When MgTiRhAl (F-43m) is calculated with DFT (PBEsol) (remark: without LO-TO splitting), the highest phonon wavenumber at q = 0 (without LO–TO splitting) is 367 cm^-1. When Zr2NiZn (P4/mmm) is calculated with DFT (PBEsol) (remark: without LO-TO splitting), the highest phonon wavenumber at q = 0 (without LO–TO splitting) is 208 cm^-1. When Mg4IrCu (I422) (under 5 GPa) is calculated with HSE06 hybrid DFT (remark: without LO-TO splitting), the highest phonon wavenumber at q = 0 (without LO–TO splitting) is 327 cm^-1. We ran DFT (PBEsol) on Al3P2As (P-4m2) (at 3 GPa) (remark: without LO-TO splitting) and found that its highest phonon wavenumber at q = 0 (without LO–TO splitting) is 477 cm^-1. We ran PET-MAD-S 1.6 (machine-learned potential) on MgCdSi2P4 (I-4) (+2.4% biaxial strain in the (001) plane) (remark: without LO-TO splitting) and found that its highest phonon wavenumber at q = 0 (without LO–TO splitting) is 460 cm^-1. When Ir7In (Fm-3m) is calculated with PET-OMat-S (machine-learned potential) (remark: without LO-TO splitting), the highest phonon wavenumber at q = 0 (without LO–TO splitting) is 223 cm^-1. We ran DFT (PBEsol) on SnSiGe2 (Pm) (+2% [010] uniaxial strain, lateral dimensions fixed) (remark: without LO-TO splitting) and found that its highest phonon wavenumber at q = 0 (without LO–TO splitting) is 369 cm^-1. We ran PET-OMat-S (machine-learned potential) on Pd5Sn7 (I4mm) (-4.5% uniaxial strain parallel to [100]) (remark: without LO-TO splitting) and found that its highest phonon wavenumber at q = 0 (without LO–TO splitting) is 196 cm^-1. When SrH2SnO2BrCl (Cm) is calculated with DFT (PBEsol) (remark: without LO-TO splitting), the highest phonon wavenumber at q = 0 (without LO–TO splitting) is 3578 cm^-1. When KNa2BiBr6 (R3) ((0001)-plane biaxial strain: -0.8%) is calculated with DFT (PBEsol) (remark: without LO-TO splitting), the highest phonon wavenumber at q = 0 (without LO–TO splitting) is 167 cm^-1. We ran r2SCAN meta-GGA on Ga2Al5As2Sb5 (R3m) (+2.4% [0001] uniaxial strain, lateral dimensions fixed) (remark: without LO-TO splitting) and found that its highest phonon wavenumber at q = 0 (without LO–TO splitting) is 347 cm^-1. When zinc-blende InP (F-43m) (+2% biaxial strain in the (110) plane, other dimensions held) is calculated with HSE06 hybrid DFT (remark: without LO-TO splitting), the highest phonon wavenumber at q = 0 (without LO–TO splitting) is 287 cm^-1. In the lab, InP (F-43m) shows a highest zone-centre phonon of 304 cm⁻¹ (at room temperature, by Raman scattering, on a single crystal). We ran PET-MAD-S 1.6 (machine-learned potential) on SnGe3Si6 (Imm2) (-3% biaxial strain in the (100) plane) (remark: without LO-TO splitting) and found that its highest phonon wavenumber at q = 0 (without LO–TO splitting) is 522 cm^-1. We ran DFT (PBEsol) on YTiS (P4/nmm) (remark: without LO-TO splitting) and found that its highest phonon wavenumber at q = 0 (without LO–TO splitting) is 327 cm^-1. We ran SevenNet-0 (machine-learned potential) on Ti2NbPd (Fm-3m) (remark: without LO-TO splitting) and found that its highest phonon wavenumber at q = 0 (without LO–TO splitting) is 126 cm^-1. We ran DFT (PBEsol) on KAsS2 (P-3m1) (remark: without LO-TO splitting) and found that its highest phonon wavenumber at q = 0 (without LO–TO splitting) is 280 cm^-1. We ran HSE06 hybrid DFT on K2CrOCl5 (Cm) (remark: without LO-TO splitting) and found that its highest phonon wavenumber at q = 0 (without LO–TO splitting) is 969 cm^-1. When Cs4ZnSb2 (R-3m) is calculated with PET-OMAD-S (machine-learned potential) (remark: without LO-TO splitting), the highest phonon wavenumber at q = 0 (without LO–TO splitting) is 276 cm^-1. When Cd3Zn2Se3STe (Cm) (+2% [010] uniaxial strain, lateral dimensions fixed) is calculated with Stillinger-Weber (force field) (remark: without LO-TO splitting), the highest phonon wavenumber at q = 0 (without LO–TO splitting) is 398 cm^-1. When CaAl2Si2-type BaCd2As2 (P-3m1) is calculated with DFT (PBEsol) (remark: without LO-TO splitting), the highest phonon wavenumber at q = 0 (without LO–TO splitting) is 165 cm^-1. We ran DFT (PBEsol) on Ca3Zn2Ga (P4/mmm) (-0.5% biaxial strain in the (100) plane) (remark: without LO-TO splitting) and found that its highest phonon wavenumber at q = 0 (without LO–TO splitting) is 180 cm^-1. When tetragonal CHN (under 6 GPa) is calculated with rVV10 (remark: without LO-TO splitting), the highest phonon wavenumber at q = 0 (without LO–TO splitting) is 3087 cm^-1. We ran DFT (PBEsol) on SrAl2S4 (I422) (remark: without LO-TO splitting) and found that its highest phonon wavenumber at q = 0 (without LO–TO splitting) is 506 cm^-1. We ran r2SCAN meta-GGA on Fr2YInI6 (Fm-3m) (remark: without LO-TO splitting) and found that its highest phonon wavenumber at q = 0 (without LO–TO splitting) is 156 cm^-1.